{"formula": "In5Sc3N8", "sg": "P-42m", "xc": "DFT-LDA", "remark": "doubtful: it includes the strain energy of another functional's geometry", "total energy with respect to the Cmm2-ordered phase [meV per atom]": 2.175}
{"formula": "orthorhombic Cd3F8Mg", "sg": "Immm", "xc": "GGA-PBE", "theoretical density [g cm⁻³]": 4.787, "⟨d_NN⟩ [angstrom]": 2.118, "unit-cell parameter a [angstrom]": 6.888, "cell parameter along the b axis [angstrom]": 7.177, "c [angstrom]": 7.208, "average distance from the Cd site to its 6 nearest neighbors [angstrom]": 2.268}
{"formula": "CsCl-type AgMg", "xc": "GGA-PBEsol", "B_0 [GPa]": 74, "experiment": "bulk modulus = 66.2 GPa (beta', single crystal, 250 K, from single-crystal elastic constants)"}
{"formula": "tetragonal CaO6PbZr2", "sg": "P4/mmm", "xc": "LAK", "remark": "doubtful", "CBM effective mass [m_0]": 0.72}
{"formula": "CrMnSb2", "sg": "Pnnm", "xc": "SevenNet-l3i5 (machine-learned potential)", "atomic volume [A^3/atom]": 20.0}
{"formula": "Cs2Ni2As2O7", "sg": "Imm2", "xc": "PBE+U", "atomic volume [A^3/atom]": 20.3}
{"formula": "NiAs-type manganese monotelluride", "case": "-3% uniaxial strain along [0001]", "xc": "GGA-PBE", "average lateral strain [%]": 0.931}
{"formula": "21R-ZnS", "sg": "R3m", "case": "started as R3m (form 1)", "xc": "GGA-PBEsol", "atomic volume [A^3/atom]": 19.2, "experiment": "ZnS (4-layer polytype, P63mc): volume = 19.81 Å³/atom (diffraction)"}